Calculated properties

[r2SCAN meta-GGA] Rh2O3(II)-type Ga2O3: atomic volume = 9.4 Å³ per atom [experiment: Ga2O3 (C2/m): volume = 10.44 Å³/atom (273 K, diffraction)]
[r2SCAN meta-GGA] cubic Sr2Ir2O7 (Fd-3m): bulk modulus = 172 GPa
[r2SCAN meta-GGA] monoclinic Y5Ir (C2/m): bulk modulus = 49 GPa
[r²SCAN+U] monoclinic K3CeAc2O6 (C2/m): absolute local spin moment on Ce including SOC = 0.92 μ_B, net spin moment with SOC = 0.99 μB per formula unit
[r²SCAN+rVV10 shifted to the HSE06 gap] monoclinic CsPmMgTe3 (P2_1/m) (remark: 4f levels left out): calculated excess of the optical onset over the energy gap = 0.34 eV, absorption threshold for vertical transitions at α = 10 μm⁻¹ = 2.87 eV, direct optical absorption coefficient α at λ = 589 nm = 0.00 per μm, η_max of an ideal 0.5 μm thick solar cell (direct transitions only) = 8.7 %
[r2SCAN meta-GGA] tetragonal TaCrNi14 (P4/mmm): density of states at the Fermi level = 1.20 per eV per atom
[r²SCAN shifted to the HSE06 gap + spin-orbit coupling] CsCl-type CsAu (Pm-3m): direct optical absorption coefficient α at λ = 589 nm = 6.3 per μm, η_max of an ideal 0.5 μm thick solar cell (direct transitions only) = 19.9 %
[r2SCAN meta-GGA] tetragonal MoPd9Ag2 (P4/mmm): unscreened plasma frequency = 3.51 eV, rms Fermi velocity ⟨v_F²⟩^(1/2) = 2.96 ×10⁵ m/s, figure of merit ρ0λ = 13.8 ×10⁻¹⁶ Ω m², lowest Drude plasma frequency = 3.22 eV, largest intraband plasma frequency = 3.65 eV, product of bulk resistivity and mean free path (ρ0λ) along the optimal axis = 13.7 ×10⁻¹⁶ Ω m²
[r²SCAN+rVV10] rhombohedral RhAuBi6 (R-3): bandgap calculated with spin–orbit coupling (SOC) = 0.00 eV
[r²SCAN+rVV10] monoclinic C18H22Cl4N10O3Re2 (C2/m): atomic volume = 11.4 Å³ per atom
[r²SCAN+rVV10] rhombohedral Rb2K2HgSb2 (R-3m): conduction-band density-of-states effective mass = 0.27 m0, CB effective density of states at 300 K = 3.5e+18 cm⁻³, energy separation to the next conduction band = 1.18 eV, hole effective mass mp* = 2.3 m0, hole DOS effective mass = 5.5 m0, effective DOS Nv (T = 300 K) = 3.3e+20 cm⁻³
[r2SCAN meta-GGA] tetragonal SrW2Si2C (P4/mmm): ε″ (interband, 3 eV) = 13, ε″ (interband, 5 eV) = 9.2
[r2SCAN meta-GGA] trigonal Ba2Zn6In (P-3m1): volumetric mass density = 6.26 g cm⁻³
[r²SCAN + spin-orbit coupling] trigonal Cs2TiNb6O18 (P-3m1): valence-band spin splitting = 0.00 meV, spin-splitting coefficient αVB = 0.00 eV Å, conduction-band spin splitting = 0.00 meV, CB spin-splitting coefficient α = 0.00 eV Å
[r2SCAN meta-GGA] monoclinic CaPdZn (C2/m): atomic volume = 20.2 Å³ per atom
[r²SCAN+U] rhombohedral TlCe(SO4)2 (R-3m): dNN(S–O) = 1.48 Å, dNN(Ce–O) = 2.49 Å, dNN(Tl–O) = 3.13 Å
[r2SCAN meta-GGA] cubic Sc6In2CO (Fm-3m): density of states at the Fermi level = 0.48 per eV per atom
[r2SCAN meta-GGA] monoclinic Mg2MnTi2S6 (C2/m): manganese 3d density of states at the Fermi energy per eV per manganese atom = 0.12, titanium 3d density of states at the Fermi energy per eV per titanium atom = 1.13, sulfur 3p density of states at the Fermi energy per eV per sulfur atom = 0.053
[r2SCAN meta-GGA] Sr2NCl (R-3m): N quadrupolar coupling magnitude = 0.556 MHz, highest zero-field quadrupole resonance frequency of the N nuclei = 0.417 MHz, principal EFG component Vzz at the Cl site = 1.71 ×10²¹ V/m², electric field gradient asymmetry η at the chlorine nucleus = 0.00, Cl quadrupolar coupling magnitude = 3.37 MHz, highest zero-field quadrupole resonance frequency of the Cl nuclei = 1.69 MHz
[r2SCAN meta-GGA] cubic NbCrRuZn (F-43m): net magnetization = 0.75 Bohr magnetons per atom
[r2SCAN meta-GGA] tetragonal ScMnCu4Al2 (P4/mmm): perceptual lightness L* = 75, a* = 6, CIE b* = 9, chroma (C*ab) = 11
[r2SCAN meta-GGA] cubic Ba3Mg4Au4 (I-43m): density of states at the Fermi level with spin-orbit coupling = 0.59 per eV per atom
[r2SCAN meta-GGA] tetragonal Pd7CuP2 (I4/mmm): abs. cross section per particle volume (small sphere in water, 400–700 nm) = 18 μm²/μm³, abs. cross section per particle volume (small sphere in water, 700–1350 nm) = 5.9 μm²/μm³
[r2SCAN meta-GGA] IrF4 (Fdd2): μ_0M_s = 0.18 T
[r²SCAN shifted to the HSE06 gap] CsTlPbF4 (I4mm): n(0) = 1.73, high-frequency relative permittivity = 2.99, RI at 589 nm = 1.77, birefringence in the long-wavelength limit = 0.022, Δn at 589 nm = 0.020, Abbe no. = 25
[r²SCAN+rVV10] orthorhombic La2MgBi5 (Cmmm): La 5d PDOS per atom integrated over occupied states = 2.2, La 4f PDOS per atom integrated over occupied states = 0.2, band center ε_4f − EF of occupied La states = -1.17 eV, Bi 6s PDOS per atom integrated over occupied states = 1.8, band center ε_6s − EF of occupied Bi states = -10.90 eV, Bi 6p PDOS per atom integrated over occupied states = 3.4
[r2SCAN meta-GGA] tetragonal SrAgO2 (P4/mmm): Ag 4d PDOS per atom integrated over occupied states = 9.4, band center ε_4d − EF of occupied Ag states = -4.28 eV, O 2p PDOS per atom integrated over occupied states = 5.2, band center ε_2p − EF of occupied O states = -2.73 eV
[r2SCAN meta-GGA] orthorhombic LaNiSn3 (Pmn2_1): average La Bader charge = 1.41 e, average Ni Bader charge = -0.63 e, average Sn Bader charge = -0.26 e
[r2SCAN meta-GGA] Ta4W3 (R-3m): average QTAIM atomic volume of Ta = 15.6 Å3, average QTAIM atomic volume of W = 18.7 Å3
[r2SCAN meta-GGA] ZrTiInN (P-3m1): average QTAIM atomic volume of Zr = 14.7 Å3, average QTAIM atomic volume of Ti = 10.6 Å3, average QTAIM atomic volume of In = 26.2 Å3, average QTAIM atomic volume of N = 12.3 Å3
[r2SCAN meta-GGA] Nb10Si3B3 (Fmm2): average interband dielectric loss factor ε″ over the 800–2500 nm band = 42
[r2SCAN meta-GGA] orthorhombic BaCoGe2 (Cmcm): atomic volume = 22.4 Å³ per atom